Simulation summary

r²SCAN+U run on FeCaNaF6 [P-31c, no. 163] (remark: the magnetic order is undecided) finished: highest magnetic moment on any atom = 4.10 μ_B, magnetic polarization J = 0.00 T, FM stabilisation energy against the most favourable competing order = 0.0 meV per magnetic atom
hybrid DFT (HSE06) run on Mo7V3Al2O18 [P1, no. 1] finished: highest magnetic moment on any atom = 1.52 μ_B, magnetic polarization J = 0.04 T
DFT (r2SCAN) run on Os3FeBi2O14 [C2/m, no. 12] finished: highest magnetic moment on any atom = 3.62 μ_B, magnetic polarization J = 0.09 T, absolute value of the spin polarization at EF = 31 %, FM stabilisation energy against the most favourable competing order = 22 meV per magnetic atom
DFT (r2SCAN) run on Ac3CmBi4 [I4/mmm, no. 139] finished: highest magnetic moment on any atom = 6.97 μ_B, magnetic polarization J = 0.00 T, absolute value of the spin polarization at EF = 0.0 %, FM stabilisation energy against the most favourable competing order = -6 meV per magnetic atom
DFT (PBE) run on RhNiCo6 [P-6m2, no. 187] finished: highest magnetic moment on any atom = 1.77 μ_B, magnetic polarization J = 1.46 T, absolute value of the spin polarization at EF = 49 %, FM stabilisation energy against the most favourable competing order = 64 meV per magnetic atom
DFT (r2SCAN) run on AlMnFe2 [Fm-3m, no. 225] finished: highest magnetic moment on any atom = 2.70 μ_B, magnetic polarization J = 1.79 T, absolute value of the spin polarization at EF = 41 %, FM stabilisation energy against the most favourable competing order = 15 meV per magnetic atom; vs measured: saturation moment per atom = 0.395 μB (magnetization)
r²SCAN+U run on CoNiBi4O8 [P-1, no. 2] (remark: the magnetic order is undecided) finished: highest magnetic moment on any atom = 2.52 μ_B, magnetic polarization J = 0.00 T, FM stabilisation energy against the most favourable competing order = -63.6 meV per magnetic atom
DFT (PBE) run on CuCeGe [P6_3/mmc, no. 194] finished: highest magnetic moment on any atom = 0.76 μ_B, magnetic polarization J = 0.18 T, absolute value of the spin polarization at EF = 92 %, FM stabilisation energy against the most favourable competing order = 18 meV per magnetic atom; vs measured: ordered moment = 1.11 μB (for Ce, 1.5 K, neutron powder diffraction), saturation moment per atom = 0.4 μB (powder, 4.2 K, magnetization to 35 T extrapolated to zero field)
r²SCAN+U run on VF2 [P-31m, no. 162] (remark: the magnetic order is undecided) finished: highest magnetic moment on any atom = 2.31 μ_B, magnetic polarization J = 0.32 T, FM stabilisation energy against the most favourable competing order = -42 meV per magnetic atom
r²SCAN+rVV10 run on HfMnN2 [P3m1, no. 156] finished: highest magnetic moment on any atom = 3.59 μ_B, magnetic polarization J = 0.00 T, FM stabilisation energy against the most favourable competing order = -350.1 meV per magnetic atom
r²SCAN+U+rVV10 run on Cr2Be3F12 [R-3, no. 148] finished: highest magnetic moment on any atom = 2.39 μ_B, magnetic polarization J = 0.21 T, FM stabilisation energy against the most favourable competing order = -1 meV per magnetic atom
r²SCAN+rVV10 run on VOF [Pmn21] finished: highest magnetic moment on any atom = 1.52 μ_B, magnetic polarization J = 0.72 T, absolute value of the spin polarization at EF = 100 %, FM stabilisation energy against the most favourable competing order = 4 meV per magnetic atom
r²SCAN+U run on Fr2LiCeF6 [Fm-3m] (remark: the magnetic order is undecided) finished: highest magnetic moment on any atom = 0.94 μ_B, magnetic polarization J = 0.06 T, FM stabilisation energy against the most favourable competing order = 0.0 meV per magnetic atom
r²SCAN+U run on NiB2O4 [C2/c, no. 15] finished: highest magnetic moment on any atom = 1.71 μ_B, magnetic polarization J = 0.00 T, FM stabilisation energy against the most favourable competing order = -7 meV per magnetic atom
r²SCAN+U run on Mn3Pb2O8 [C2/m, no. 12] finished: highest magnetic moment on any atom = 2.64 μ_B, magnetic polarization J = 0.60 T, FM stabilisation energy against the most favourable competing order = 1 meV per magnetic atom
r²SCAN+U run on NiSrO2 [Fd-3m, no. 227] finished: highest magnetic moment on any atom = 1.71 μ_B, magnetic polarization J = 0.47 T
DFT (PBE) run on MoLaBa2O6 [Fm-3m, no. 225] finished: highest magnetic moment on any atom = 0.29 μ_B, magnetic polarization J = 0.00 T, absolute value of the spin polarization at EF = 0.0 %, FM stabilisation energy against the most favourable competing order = -3 meV per magnetic atom
r²SCAN+rVV10 run on PbCu2Br6 [P21] finished: highest magnetic moment on any atom = 0.48 μ_B, magnetic polarization J = 0.00 T, FM stabilisation energy against the most favourable competing order = -9 meV per magnetic atom
r²SCAN+U run on MnSrO2 [Cmc2_1, no. 36] finished: highest magnetic moment on any atom = 3.92 μ_B, magnetic polarization J = 0.00 T, FM stabilisation energy against the most favourable competing order = -108 meV per magnetic atom
r²SCAN+U run on Mn4MgO8 [P-1, no. 2] finished: highest magnetic moment on any atom = 3.30 μ_B, magnetic polarization J = 0.00 T, FM stabilisation energy against the most favourable competing order = -22 meV per magnetic atom
DFT (r2SCAN) run on FeLi2Si5O12 [C2, no. 5] (remark: the magnetic order is undecided) finished: highest magnetic moment on any atom = 3.35 μ_B, magnetic polarization J = 0.24 T, FM stabilisation energy against the most favourable competing order = 0.0 meV per magnetic atom
r²SCAN+rVV10 run on NaAg2EuTe4 [I4mm] (remark: the magnetic order is undecided) finished: highest magnetic moment on any atom = 6.82 μ_B, magnetic polarization J = 0.37 T, absolute value of the spin polarization at EF = 83 %, FM stabilisation energy against the most favourable competing order = 1 meV per magnetic atom
r²SCAN+U+rVV10 run on VTiRb2Br6 [P-3m1, no. 164] finished: highest magnetic moment on any atom = 2.55 μ_B, magnetic polarization J = 0.00 T, FM stabilisation energy against the most favourable competing order = -0.9 meV per magnetic atom
r²SCAN+U run on monoclinic double perovskite WCoSr2O6 finished: highest magnetic moment on any atom = 2.62 μ_B, magnetic polarization J = 0.00 T, FM stabilisation energy against the most favourable competing order = -8 meV per magnetic atom; vs measured: ordered moment = 2.35 μB (powder, for Co, 4 K, neutron diffraction)
DFT (r2SCAN) run on CoSrH3 [Pm-3m, no. 221] finished: highest magnetic moment on any atom = 1.52 μ_B, magnetic polarization J = 0.00 T, FM stabilisation energy against the most favourable competing order = -232 meV per magnetic atom
r²SCAN+U run on CrAlMgO4 [P-4m2, no. 115] finished: highest magnetic moment on any atom = 2.43 μ_B, magnetic polarization J = 0.00 T, FM stabilisation energy against the most favourable competing order = -28 meV per magnetic atom
r²SCAN+rVV10 run on CrP2O7 [C2] finished: highest magnetic moment on any atom = 1.76 μ_B, magnetic polarization J = 0.22 T, absolute value of the spin polarization at EF = 100 %, FM stabilisation energy against the most favourable competing order = 13 meV per magnetic atom
DFT (r2SCAN) run on Al8Fe4Mn [I4/mmm, no. 139] finished: highest magnetic moment on any atom = 3.92 μ_B, magnetic polarization J = 0.68 T, absolute value of the spin polarization at EF = 50 %, FM stabilisation energy against the most favourable competing order = 20.4 meV per magnetic atom
DFT (r2SCAN) run on PtMnTi [P4/nmm, no. 129] (remark: the magnetic order is undecided) finished: highest magnetic moment on any atom = 3.93 μ_B, magnetic polarization J = 0.11 T, absolute value of the spin polarization at EF = 12 %, FM stabilisation energy against the most favourable competing order = -208 meV per magnetic atom
DFT (r2SCAN) run on Rh2GdP2 [P4/nmm, no. 129] (remark: the magnetic order is undecided) finished: highest magnetic moment on any atom = 7.06 μ_B, magnetic polarization J = 0.00 T, absolute value of the spin polarization at EF = 0.0 %, FM stabilisation energy against the most favourable competing order = -3 meV per magnetic atom
DFT (r2SCAN) run on Zn5Ni3Co2 [C222_1, no. 20] finished: highest magnetic moment on any atom = 1.78 μ_B, magnetic polarization J = 0.00 T, absolute value of the spin polarization at EF = 0.0 %, FM stabilisation energy against the most favourable competing order = -8 meV per magnetic atom
DFT (r2SCAN) run on Co3La [R-3m, no. 166] finished: highest magnetic moment on any atom = 1.86 μ_B, magnetic polarization J = 0.71 T, absolute value of the spin polarization at EF = 55 %, FM stabilisation energy against the most favourable competing order = 56 meV per magnetic atom